formula & symmetry & system & measured & method & remark & result \\
\hline
Ni2Cu3Al3 & C2/m & +1.5% biaxial strain in the (010) plane & - & DFT-LDA & - & electronic DOS in a window of about ±0.2 eV centered on the Fermi energy 0.326 states/eV per atom; E(ε) − E(0) 3.638 meV atom⁻¹; mean in-plane normal stress in the tension-positive convention 2.902 GPa \\
BaBC$_{7}$ & Amm2 & - & - & PW91 & - & electronic DOS in a window of about ±0.2 eV centered on the Fermi energy 0.213 states/eV per atom \\
SnCd$_{3}$Se$_{3}$Te & P4mm & - & - & DFT-LDA & - & electronic DOS in a window of about ±0.2 eV centered on the Fermi energy 0.212 states/eV per atom \\
TiSnS$_{2}$Se$_{2}$ & C2/m & uniaxial [010] strain of +3%, laterally clamped & - & DFT-LDA & - & electronic DOS in a window of about ±0.2 eV centered on the Fermi energy 0.295 states/eV per atom \\
Zr$_{2}$CSi & Pmmn & under an applied pressure of 4.5 GPa & - & LAK & - & electronic DOS in a window of about ±0.2 eV centered on the Fermi energy 0.205 states/eV per atom \\
ZrTiC2 & P4/mmm & - & - & r2SCAN meta-GGA & - & electronic DOS in a window of about ±0.2 eV centered on the Fermi energy 0.130 states/eV per atom \\
Cu$_{2}$GePAs & P4mm & at the lattice parameters of Cu$_{2}$PbPAs & - & DFT-LDA & doubtful & electronic DOS in a window of about ±0.2 eV centered on the Fermi energy 0.472 states/eV per atom \\
Mg$_{5}$Pb & R32 & - & - & LAK & - & electronic DOS in a window of about ±0.2 eV centered on the Fermi energy 0.391 states/eV per atom \\
cubic PbVO3 & Pm-3m & - & - & DFT (PBEsol) & - & electronic DOS in a window of about ±0.2 eV centered on the Fermi energy 0.355 states/eV per atom; spin polarisation of the electronic states near the Fermi level 16.42 % \\
MoReS$_{4}$ & - & 2D sheet, -1.6% in-plane biaxial strain & - & DFT (PBE) & - & electronic DOS in a window of about ±0.2 eV centered on the Fermi energy 0.504 states/eV per atom; E(ε) − E(0) 5.076 meV atom⁻¹; average in-plane stress σ$_{2D}$ (+ tensile, − compressive) -1.803 N/m \\
SnSiGe2 & P3m1 & - & - & PBE+SOC & - & electronic DOS in a window of about ±0.2 eV centered on the Fermi energy 0.087 states/eV per atom \\
VHfCN & R3m & on the lattice of TiHfCN & - & WC & - & electronic DOS in a window of about ±0.2 eV centered on the Fermi energy 0.502 states/eV per atom; mean Fermi speed 3.668 10⁵ m/s \\
VReSTe$_{3}$ & P3m1 & under an applied pressure of 1 GPa & - & PBE+D3(BJ) & - & electronic DOS in a window of about ±0.2 eV centered on the Fermi energy 0.767 states/eV per atom \\
Au$_{3}$InGa$_{2}$C$_{3}$ & P$\bar{6}$2m & at the lattice parameters of Tl$_{3}$InGa$_{2}$C$_{3}$ & - & DFT (PBEsol) & doubtful & electronic DOS in a window of about ±0.2 eV centered on the Fermi energy 0.364 states/eV per atom \\
KEuHfWO6 & F-43m & - & - & DFT (PBEsol) & doubtful & electronic DOS in a window of about ±0.2 eV centered on the Fermi energy 0.306 states/eV per atom; spin polarisation of the electronic states near the Fermi level 30.84 % \\
Cr$_{3}$Co$_{3}$Ir$_{2}$ & P$\bar{6}$m2 & ε$_{biax}$ = +1.6% in the (0001) plane & - & r2SCAN meta-GGA & - & electronic DOS in a window of about ±0.2 eV centered on the Fermi energy 1.042 states/eV per atom; E(ε) − E(0) 11.06 meV atom⁻¹; mean in-plane normal stress in the tension-positive convention 9.042 GPa \\
WCrSiN & Pmm2 & at the lattice parameters of WMoSiN & - & DFT (PBE) & - & electronic DOS in a window of about ±0.2 eV centered on the Fermi energy 0.524 states/eV per atom; mean Fermi speed 2.560 10⁵ m/s; spin polarisation of the electronic states near the Fermi level 2.96 %; largest on-site spin moment 1.050 Bohr magnetons \\
SrAl4 & I4/mmm & +3% uniaxial strain along [001], other dimensions held & - & DFT (PBE) & doubtful & electronic DOS in a window of about ±0.2 eV centered on the Fermi energy 0.262 states/eV per atom \\
In₂AlBi₃ & P3m1, #156 & - & - & rSCAN & - & electronic DOS in a window of about ±0.2 eV centered on the Fermi energy 0.038 states/eV per atom \\
α-ThSi2-type LaSi2 & I41/amd & +2.25% shear strain between [110] and [001] & - & r²SCAN+D3(BJ) & - & electronic DOS in a window of about ±0.2 eV centered on the Fermi energy 0.429 states/eV per atom \\
NbWO$_{4}$ & Cmmm & - & - & DFT (PBE) & - & electronic DOS in a window of about ±0.2 eV centered on the Fermi energy 0.495 states/eV per atom \\
PtNi$_{3}$GeSi$_{3}$ & Pm & uniaxial strain ∥ [010]: +1.2% & - & DFT (PBEsol) & - & electronic DOS in a window of about ±0.2 eV centered on the Fermi energy 0.300 states/eV per atom; E(ε) − E(0) 0.696 meV atom⁻¹; uniaxial tensile stress (negative in compression) 1.558 GPa \\
Li$_{2}$MnCoP$_{2}$ & P$\bar{4}$m2 & ε$_{biax}$ = +1% in the (001) plane & - & r²SCAN+rVV10 & - & electronic DOS in a window of about ±0.2 eV centered on the Fermi energy 0.474 states/eV per atom; E(ε) − E(0) 1.663 meV atom⁻¹; mean in-plane normal stress in the tension-positive convention 1.967 GPa \\
SnZrWSe$_{6}$ & P3m1 & under an applied pressure of 4 GPa & - & WC & - & electronic DOS in a window of about ±0.2 eV centered on the Fermi energy 0.247 states/eV per atom \\
PdNi3Si4 & Pm & +3% biaxial strain in the (001) plane & - & DFT (PBE) & - & electronic DOS in a window of about ±0.2 eV centered on the Fermi energy 0.261 states/eV per atom \\
ZrPtSe$_{4}$ & P2/m & under an applied pressure of 1.5 GPa & - & GFN1-xTB (tight binding) & doubtful: it relaxed to a cell whose proportions differ from the given one's by over 8% & electronic DOS in a window of about ±0.2 eV centered on the Fermi energy 0.171 states/eV per atom \\
FeNi2 & Fd-3m & - & - & LAK & - & electronic DOS in a window of about ±0.2 eV centered on the Fermi energy 0.703 states/eV per atom; spin polarisation of the electronic states near the Fermi level -65.47 %; largest on-site spin moment 3.317 Bohr magnetons \\
rock-salt HfN & Fm-3m & - & shear modulus = 141 GPa (isotropic average), Young's modulus = 498 GPa (rock salt, orientation average from single-crystal elastic constants), C11 = 679 GPa (295 K, neutron scattering), C12 = 119 GPa (rock salt) & DFT-LDA & - & electronic DOS in a window of about ±0.2 eV centered on the Fermi energy 0.285 states/eV per atom; mean Fermi speed 11.56 10⁵ m/s; Voigt–Reuss–Hill shear modulus 176.8 GPa; Young's modulus (Voigt–Reuss–Hill average) 444.5 GPa; elastic tensor component C$_{11}$ 685.7 GPa; elastic tensor component C$_{12}$ 115.5 GPa \\
ReSeTe & - & 2D sheet & - & r2SCAN meta-GGA & - & electronic DOS in a window of about ±0.2 eV centered on the Fermi energy 0.736 states/eV per atom \\
Fe$_{5}$Co$_{3}$Pt$_{2}$ & P4/mmm & ε$_{biax}$ = -3% in the (001) plane & - & DFT-LDA & - & electronic DOS in a window of about ±0.2 eV centered on the Fermi energy 0.999 states/eV per atom; spin polarisation of the electronic states near the Fermi level -38.80 %; largest on-site spin moment 2.663 Bohr magnetons \\
YInN$_{2}$ & P4/mmm & uniaxial strain ∥ [110]: -2% & - & DFT (PBE) & doubtful & electronic DOS in a window of about ±0.2 eV centered on the Fermi energy 0.027 states/eV per atom \\
L12 Ni$_{3}$Fe & Pm$\bar{3}$m & - & ordered moment = 2.97 μB (Cu3Au type, for Fe, ordered, neutron diffraction) & r2SCAN meta-GGA & - & electronic DOS in a window of about ±0.2 eV centered on the Fermi energy 0.598 states/eV per atom; mean Fermi speed 3.807 10⁵ m/s; spin polarisation of the electronic states near the Fermi level -56.52 %; largest on-site spin moment 3.167 Bohr magnetons \\